DFT results

HSE06 predicts that BaTa$_2$Sb$_2$O$_{11}$ (Cm) has a calculated min. direct gap of 4.274 eV.

r²SCAN gives ordered CuI$_{0.75}$Cl$_{0.25}$ (P-43m) (-1% biaxial strain parallel to (001)) an average volume per atom of 25.1 A^3/atom.

WC gives W2CrMn (Fm-3m) (on the lattice of V2CrMn) a net magnetic moment μ of 0.00 μB per atom.

r²SCAN+D3(BJ) predicts that ordered W$_{0.5}$Mo$_{0.5}$S$_{0.5}$Te$_{1.25}$Se$_{0.25}$ (Cm) (+3% biaxial strain parallel to (001)) has an average volume per atom of 24.4 A^3/atom.

GFN1-xTB (tight binding) gives Ge9Sn (I-4) (remark: without LO-TO splitting) a highest-frequency Γ mode without LO–TO splitting of 233 cm^-1.

MEAM (force field) gives Ni$_5$Cu (P-6m2) (-0.75% biaxial strain parallel to (0001)) an average volume per atom of 10.9 A^3/atom.

sX-LDA gives PH$_3$ (phosphane) (Ama2) a calculated energy band gap of 4.45 eV.

mTASK gives hexagonal molybdenum disilicide a median photon energy of the optical transitions of 3.921 eV.

HSE06 predicts that rock-salt indium(III) phosphide has an average volume per atom of 20.5 A^3/atom. In the lab, InP (F-43m) shows a volume of 25.27 Å³/atom (diffraction).

SevenNet-0 (machine-learned potential) gives ordered Zr$_{0.5}$Ti$_{0.5}$Pd (P4/mmm) (-1.5% biaxial strain parallel to (001)) an E(ε) − E(0) of 0.978 meV/atom and an average in-plane stress (σ$_{xx}$ + σ$_{yy}$)/2 (tensile > 0) of -0.595 GPa.

HSE06 gives Na$_2$HgSiS$_3$Se (Cm) (remark: doubtful: it includes the strain energy of another functional's geometry) a formation enthalpy of -0.82 eV atom⁻¹.

PET-OMAD-S (machine-learned potential) gives Sc$_2$RhCu (Fm-3m) a polycrystalline shear modulus in the Voigt-Reuss-Hill approximation of 40.15 GPa, a Hill-averaged Young's modulus of 107.9 GPa, an elastic tensor component C$_{11}$ of 152.6 GPa, an elastic tensor component C$_{12}$ of 95.94 GPa, an elastic tensor component C$_{44}$ of 50.70 GPa and a ν$_{VRH}$ of 0.343.

HSE06 gives Hf$_2$Ge (I4/mcm) (+1% axial strain in the [001] direction) an average volume per atom of 19.4 A^3/atom.

PBEsol predicts that ZrNCl (zirconium nitride chloride) (P4/nmm) (at the lattice parameters of UNCl) has a nearest-neighbor distance averaged over all atoms of 2.462 Å and a Zr-site bond length averaged over the 4 nearest neighbours of 2.137 Å.

r²SCAN predicts that 15R-silicon carbide (R3m) (+1.6% uniaxial deformation along [1-100], cell otherwise fixed) has a directionally averaged hole effective mass (harmonic mean) of 0.563 m_e, an E(ε) − E(0) of 4.188 meV/atom and a σ$_{uniaxial}$ (tensile > 0) of 8.145 GPa. In experiments on unstrained SiC (phase not stated), the hole mass is 1 m_e (mean value).

r²SCAN predicts that Fe$_5$Pb (P4/mmm) (ferromagnetic configuration) has an average volume per atom of 14.3 A^3/atom.

BEEF-vdW predicts that ZrPtSSe$_3$ (Pm) (remark: without LO-TO splitting) has a highest-frequency Γ mode without LO–TO splitting of 365 cm^-1.

rev-vdW-DF2 predicts that Bi2Se3 (C2/m) has an average volume per atom of 28.3 A^3/atom. When Bi2Se3 (R-3m) is measured, the volume is 28.38 Å³/atom (diffraction).

r²SCAN gives Cs4Ca4AsPSb2 (Ama2) (remark: doubtful) a directionally averaged hole effective mass (harmonic mean) of 3.702 m_e.

LDA predicts that C$_2$H$_6$Hg$_2$O$_6$Se$_2$ (C2/c) (at 6 gigapascals) has a calculated energy band gap of 2.03 eV.

HSE06 gives MoAl$_2$ (P6$_4$22) a formation enthalpy of -0.16 eV atom⁻¹.

TPSS gives a sheet of Sb2S3 (+0.8% uniaxial strain along a shortest lattice vector) a VBM depth below vacuum of 5.56 eV.

r²SCAN gives CuAu$_3$Ag$_2$In$_4$Sn$_2$ (C2) a calculated energy band gap of 0.00 eV.

r²SCAN gives ScRuSn$_5$ (P4/mmm) a density of states within about 0.2 eV of the Fermi energy of 0.480 states/eV per atom.

PBEsol predicts that Ti$_3$Pt$_2$Ni (P2$_1$/m) has a density ρ of 11.18 g cm⁻³, a nearest-neighbor distance averaged over all atoms of 2.567 Å, a unit cell dimension a of 5.274 Å, a cell length b of 4.328 Å, a lattice constant c of 7.814 Å and an interaxial angle β in the conventional cell of 99.45 °.

HSE06 gives TiPd austenite (at 2.5 gigapascals) an average volume per atom of 15.5 A^3/atom. Experiment gives TiPd (Pm-3m) at ambient pressure a volume of 16.08 Å³/atom (diffraction).

PBEsol gives ordered Cs$_{0.25}$Li$_{0.75}$TaSe$_3$ (Im-3) a formation enthalpy of -0.78 eV atom⁻¹.

PBEsol gives CsAg$_2$PS$_4$ (I-42m) a formation enthalpy of -0.47 eV atom⁻¹.

PET-MAD-S 1.6 (machine-learned potential) gives Ta$_2$Ir$_5$RuGe$_4$ (I4/mmm) (+2.4% biaxial strain parallel to (001)) an E(ε) − E(0) of 16.42 meV/atom and an average in-plane stress (σ$_{xx}$ + σ$_{yy}$)/2 (tensile > 0) of 7.121 GPa.

PBEsol predicts that V$_4$AlSn (I422) has an elastic tensor component C$_{33}$ of 283.4 GPa, an elastic tensor component C$_{44}$ of 41.83 GPa, a ν$_{VRH}$ of 0.399, a v$_L$ (polycrystal) of 5.391 km s⁻¹, a polycrystalline shear wave velocity of 2.214 km s⁻¹ and a Debye temperature (elastic) of 300.4 K.

HSE06 predicts that Pb$_7$Se$_3$Te$_4$ (R-3m) (29% unlike-species pairs, R-3m ordering) has a calculated energy band gap of 1.01 eV.

HSE06 predicts that Hg2Cd3Se3Te2 (Cm) has a formation enthalpy of -0.52 eV atom⁻¹.